Q: What does optB86b-vdW give for NbPdGe (space group P6₃/mmc, No. 194)?
A: The electronic density of states near the Fermi level (within about 0.2 eV) is 0.637 states/eV per atom.

Q: What does r2SCAN meta-GGA give for lonsdaleite (C)?
A: The V/N is 5.7 Å³ per atom.
When it is measured, the volume is 5.56 Å³/atom (diffraction).

Q: What does HISS+SOC give for SrAg₅ (space group F-43m, No. 216) (constrained to the LaAg₅ lattice)?
A: The electronic density of states near the Fermi level (within about 0.2 eV) is 0.399 states/eV per atom.

Task: estimate the r2SCAN meta-GGA result for Sr₂SbCl (space group R-3m, No. 166) (remark: doubtful).
Answer: electron effective mass 0.43 m_e

Task: estimate the DFT-LDA result for ScNi2P2 (space group I4/mmm).
Answer: electronic density of states near the Fermi level (within about 0.2 eV) 0.308 states/eV per atom

Q: What does HSE06 hybrid DFT give for NiAs-type NbS (biaxially strained by +3% in the (10-10) plane, cell otherwise fixed)?
A: The calculated band gap is 0.00 eV.

Q: What does HSE06 hybrid DFT give for In₂TaAsO₈ (space group Cmmm, No. 65) (remark: without LO-TO splitting)?
A: The highest-frequency Γ mode without LO–TO splitting is 843 cm-1.

Task: estimate the optPBE-vdW result for TiZnGe (space group P-6m2, No. 187) (remark: without LO-TO splitting).
Answer: highest-frequency Γ mode without LO–TO splitting 228 cm-1

Q: What does r2SCAN meta-GGA give for Ba₄BiAs₃O₁₀ (space group P1, No. 1)?
A: The speed of sound (shear waves, polycrystal) is 1.811 km/s and the ΘD (elastic) is 231.2 K.

Q: What does r2SCAN meta-GGA give for Co₃Ga₂B₂ (space group Cmmm, No. 65) (constrained to the Co₃Al₂B₂ lattice)?
A: The lowest optical phonon frequency at Γ (imaginary shown as negative) is 86.49 cm-1.

Task: estimate the r2SCAN-L result for PtPd₂ (space group Cmcm, No. 63) (under uniaxial strain of -3% in the [001] direction).
Answer: electronic density of states near the Fermi level (within about 0.2 eV) 1.949 states/eV per atom, ΔE vs. the undeformed cell 2.316 meV/atom and longitudinal stress in uniaxial tension (+) or compression (−) -1.727 GPa

Q: What does DFT (PBEsol) give for CaRhO₆I (space group P312, No. 149)?
A: The Hill-averaged shear modulus GH is 52.62 GPa, the isotropic Young's modulus in the Voigt–Reuss–Hill (VRH) scheme is 135.7 GPa, the C11 is 242.4 GPa, the C12 is 116.2 GPa and the C13 is 60.91 GPa.

Task: estimate the PET-OMat-S (machine-learned potential) result for SrCdBiF (space group P4/nmm, No. 129) (under uniaxial strain of -2% in the [110] direction).
Answer: V/N 25.5 Å³ per atom

Q: What does HSE06 hybrid DFT give for ZrCo₃B (space group Pm-3m, No. 221) (constrained to the ZrRh₃B lattice)?
A: The electronic density of states near the Fermi level (within about 0.2 eV) is 0.549 states/eV per atom, the DOS spin polarization near EF is -45.10 % and the largest atomic spin magnetic moment is 1.949 Bohr magnetons.

Q: What does DFT (PBEsol) give for PbNb₂O₆ (space group C2/m, No. 12) ((001) in-plane biaxial strain of +3%) (remark: without LO-TO splitting)?
A: The highest-frequency Γ mode without LO–TO splitting is 816 cm-1.

Q: What does rSCAN give for PdCuSn2 (space group Fm-3m)?
A: The electronic density of states near the Fermi level (within about 0.2 eV) is 0.466 states/eV per atom and the ⟨vF⟩ is 9.602 10⁵ m/s.

Task: estimate the DFT (PBEsol) result for Ba₂AgAu (space group P3m1, No. 156).
Answer: Hill-averaged shear modulus GH 5.19 GPa, isotropic Young's modulus in the Voigt–Reuss–Hill (VRH) scheme 13.99 GPa, C11 23.91 GPa, C12 11.66 GPa, C13 10.38 GPa and C33 24.10 GPa

Q: What does r2SCAN meta-GGA give for Pt₃Se₂S₆ (space group P1, No. 1)?
A: The calculated band gap is 0.00 eV.

Task: estimate the HSE06 hybrid DFT result for BaSrMgSb₂ (space group Cmc2₁, No. 36).
Answer: E_form -1.12 eV/atom

Task: estimate the PET-OMAD-S (machine-learned potential) result for TlCdRhCl₆ (space group P312, No. 149) ((10-10) in-plane biaxial strain of -1%) (remark: without LO-TO splitting).
Answer: highest-frequency Γ mode without LO–TO splitting 314 cm-1

Q: What does HSE06+D3(BJ) give for ordered AlSe₀.₂₅S₀.₇₅ (space group Cm, No. 8)?
A: The bulk modulus B0 is 39 GPa.

Q: What does GAM give for Tl₄As₃Bi (space group P-43m, No. 215)?
A: The electronic density of states near the Fermi level (within about 0.2 eV) is 0.216 states/eV per atom, the Hill-averaged shear modulus GH is 12.00 GPa, the isotropic Young's modulus in the Voigt–Reuss–Hill (VRH) scheme is 31.09 GPa, the C11 is 36.09 GPa, the C12 is 19.94 GPa and the C44 is 15.66 GPa.

Task: estimate the DFT (PBEsol) result for Fr₂NaBiH₂F₄ (space group I4/mmm, No. 139).
Answer: hole conductivity effective mass (directional harmonic mean) 1.187 m_e, Hill-averaged shear modulus GH 15.92 GPa, isotropic Young's modulus in the Voigt–Reuss–Hill (VRH) scheme 40.21 GPa, C11 55.09 GPa and C12 19.68 GPa

Task: estimate the r2SCAN meta-GGA result for Ga5AlP4Sb2 (space group Pmm2).
Answer: hole conductivity effective mass (directional harmonic mean) 0.245 m_e

Task: estimate the r2SCAN+D3(BJ) result for B2S3 (space group Cmc21) (-0.5% uniaxial strain along [100]).
Answer: V/N 14.1 Å³ per atom
In the lab, unstrained B2S3 (P21/c) shows a volume of 20.04 Å³/atom (diffraction).

Q: What does DFT (PBEsol) give for ordered Mg₀.₅Zn₀.₅S (space group I-42d, No. 122)?
A: The energy per atom referenced to the R3m structure is -8.69 meV/atom.

Task: estimate the DFT (PBEsol) result for HfPtPdCu (space group I-4m2, No. 119) ((001) in-plane biaxial strain of +0.8%).
Answer: V/N 15.2 Å³ per atom

Q: What does HSE06 hybrid DFT give for ordered CdS₀.₂₅Te₀.₇₅ (space group I-42m, No. 121)?
A: The hole conductivity effective mass (directional harmonic mean) is 0.254 m_e, the Hill-averaged shear modulus GH is 15.61 GPa, the isotropic Young's modulus in the Voigt–Reuss–Hill (VRH) scheme is 41.84 GPa, the C11 is 56.50 GPa, the C12 is 37.31 GPa and the C13 is 37.33 GPa.

Q: What does r2SCAN meta-GGA give for Ru₂RhPt (space group P2/m, No. 10)?
A: The ⟨vF⟩ is 4.613 10⁵ m/s, the intraband plasma frequency ωp (isotropic average) is 8.338 eV and the directionally averaged resistivity–mean free path product is 4.214 10⁻¹⁶ Ω m².

Task: estimate the HSE06 hybrid DFT result for Cu₂ZnCl₄ (space group P-42m, No. 111).
Answer: E_form -0.94 eV/atom

Task: estimate the r2SCAN+D3(BJ) result for Sb6S3Se2Te4 (space group Cm) (at 3 GPa).
Answer: lowest optical phonon frequency at Γ (imaginary shown as negative) 25.95 cm-1

Q: What does SevenNet-l3i5 (machine-learned potential) give for MoAl₂ (space group Cmmm, No. 65) (remark: without LO-TO splitting)?
A: The highest-frequency Γ mode without LO–TO splitting is 366 cm-1.